Calculated properties

With PBE, we obtain for SiGe9 (Imm2) a mass density of 4.804 g cm⁻³, a mean nearest-neighbor separation of 2.470 Å, a cell parameter a of 4.058 Å, a b of 20.27 Å, a c of 5.729 Å and an average distance from the Si site to its 4 nearest neighbors of 2.445 Å.

Calculations on Mo4S4SeTe3 (Pm) (-0.5% biaxial strain in the (001) plane) with PET-OMat-S+D3(BJ) (machine-learned potential) yield an E(ε) − E(0) of 0.638 meV atom⁻¹ and a mean in-plane normal stress in the tension-positive convention of -1.014 GPa.

With PBE, we obtain for In4NPAs2 (Pm) a wavenumber of the lowest-lying optical phonon at the Brillouin zone centre (negative if imaginary) of 43.80 cm⁻¹.

Calculations on SnSi3Ge4 (Pmm2) with PBE0 yield a computed energy gap of 1.5 eV.

With PBEsol, we obtain for In4PSb3 (P3m1) (biaxially strained by +1.6% in the (0001) plane) an atomic volume of 33 Å³ per atom.

With PBE, we obtain for TaMoN2 (Pmm2) a formation enthalpy of -0.7 eV/atom.

Calculations on wurtzite CuCl (P63mc) (biaxially strained by +1% in the (0001) plane) with GFN1-xTB (tight binding) yield a wavenumber of the lowest-lying optical phonon at the Brillouin zone centre (negative if imaginary) of 50.27 cm⁻¹.

Experiment gives unstrained NiO (Fm-3m) a volume of 9.12 Å³/atom (diffraction). Calculations on NiO (P42/mmc) (uniaxial strain ε = +2% along [100]) with rigid-ion Morse (force field) yield an atomic volume of 12 Å³ per atom.

As measured, HfSe2 (P-3m1) has an electronic permittivity of 8.05 (CdI2 type, in the basal plane, 298 K, infrared reflectance) and a refractive index of 2.84 (at 589 nm, only one index listed). With PBE+D3(BJ), we obtain for 1T-HfSe2 (P-3m1) a wavenumber of the lowest-lying optical phonon at the Brillouin zone centre (negative if imaginary) of 94.56 cm⁻¹, an ε_∞ (isotropic average) of 12.82 and a n_∞ (orientational average) of 3.581.

With PBE0, we obtain for TiSi2O6 (C222) (biaxially strained by -1% in the (001) plane) a computed energy gap of 6.6 eV.

With PBEsol, we obtain for LaNi2GaSi (I4mm) a density of states within about 0.2 eV of the Fermi energy of 0.928 states/eV per atom.

Calculations on Mn2Fe3 (Fmmm) (biaxially strained by -1.2% in the (001) plane) with MACE-MPA-0 (machine-learned potential) yield an E(ε) − E(0) of 2.717 meV atom⁻¹ and a mean in-plane normal stress in the tension-positive convention of -3.362 GPa.

With PBEsol, we obtain for Nb4InC3 (P63/mmc) (-0.8% uniaxial strain along [0001]) a density of states within about 0.4 eV of the Fermi energy of 0.274 states/eV per atom, an E(ε) − E(0) of 0.862 meV atom⁻¹ and an axial stress under uniaxial loading (tensile positive) of -2.600 GPa.

Calculations on LiZnF3 (Cmcm) (at 16 GPa) with PW91 yield an atomic volume of 9 Å³ per atom.

Calculations on RbNaVO3 (Cmcm) with PBE+U yield a net magnetic moment μ of 0.2 μB per atom.

Calculations on GdGa2AlO6 (R3) (on the lattice of InGa2AlO6) with PBEsol yield a net magnetic moment μ of 0.7 μB per atom.

In experiments on BaO (rocksalt, Fm-3m), the band gap is 4.0 eV. Calculations on NiAs-type BaO with GW (G0W0 from PBEsol) yield a computed energy gap of 3.7 eV.

Calculations on W3MoGe3Si5 (P4mm) with PET-OMAD-S (machine-learned potential) yield a polycrystalline shear modulus in the Voigt-Reuss-Hill approximation of 153.1 GPa, an E_VRH of 365.6 GPa, a C11 of 364.2 GPa, a C12 of 118.7 GPa, a C13 of 95.37 GPa and a C33 of 450.2 GPa.

Calculations on KH3F4 (R-3c) (+4.5% uniaxial strain along [1-100], other dimensions held) with PET-MAD-S 1.6 (machine-learned potential) (remark: doubtful: it relaxed to a cell whose proportions differ from the given one's by over 8%) yield an E(ε) − E(0) of 3.605 meV atom⁻¹ and an axial stress under uniaxial loading (tensile positive) of 2.147 GPa.

Calculations on SnGeN2 (Ima2) (+1.5% biaxial strain in the (001) plane) with PBEsol yield an atomic volume of 14 Å³ per atom.

When MoTe2 (P63/mmc) is measured, the smallest direct gap is 1.06 eV (roughly, as the A exciton's energy, at an unstated temperature, by spectroscopic ellipsometry, on exfoliated multilayer flakes). With rev-vdW-DF2, we obtain for 2H-MoTe2 (biaxially strained by -2% in the (0001) plane) a computed smallest valence-to-conduction band gap at the same k-point of 1.089 eV.

Calculations on Al2PAs (Cm) (at p = 6 GPa) with PW91 (remark: doubtful) yield an electron effective mass m* of 0.31 m_0.

With RPBE, we obtain for ZrWC (P3m1) (-0.75% biaxial strain in the (11-20) plane) a density of states within about 0.2 eV of the Fermi energy of 0.541 states/eV per atom and a mean magnitude of the group velocity on the Fermi surface of 2.127 10⁵ m/s.

Calculations on In2GeSiO7 (Cm) (+2% uniaxial strain along [010]) with PBEsol yield a maximum distance from Si to its first-shell neighbors of 1.660 Å and an average lateral strain of -0.711 %.

With LDA, we obtain for CrMoB8 (C2/m) (at the lattice parameters of CrMnB8) a density of states within about 0.2 eV of the Fermi energy of 0.112 states/eV per atom.

With GFN1-xTB (tight binding), we obtain for In3Al3P5As (Pmm2) a polycrystalline shear modulus in the Voigt-Reuss-Hill approximation of 26.64 GPa, an E_VRH of 70.69 GPa, a VRH Poisson's ratio of 0.327, a Vickers hardness predicted by an empirical model of 4.022 GPa, a longitudinal sound velocity v_l (polycrystalline) of 5.205 km s⁻¹ and a v_t (polycrystal) of 2.640 km s⁻¹.

Experimentally, EuPb3 (Pm-3m) has a volume of 29.74 Å³/atom (diffraction). With PBEsol, we obtain for EuPb3 (Pm-3m) (remark: not the ground state) an atomic volume of 29 Å³ per atom.

With PET-OMAD-S (machine-learned potential), we obtain for ZnCuRh4O8 (F-43m) (biaxially strained by -1.2% in the (111) plane) an E(ε) − E(0) of 1.771 meV atom⁻¹ and a mean in-plane normal stress in the tension-positive convention of -2.225 GPa.

Calculations on GeSiN2O (Cm) with r2SCAN (remark: without LO-TO splitting) yield a highest optical phonon frequency at Γ of 1008 cm⁻¹.

Calculations on S (P3221) with PBE0 yield a computed smallest valence-to-conduction band gap at the same k-point of 4.033 eV.

Calculations on Ta3Sb2 (R-3m) (at the lattice parameters of V3Sb2) with PBE yield a density of states within about 0.2 eV of the Fermi energy of 0.597 states/eV per atom.

With PBE+D3(BJ), we obtain for CdSiCS (P3m1) an electron effective mass m* of 0.31 m_0.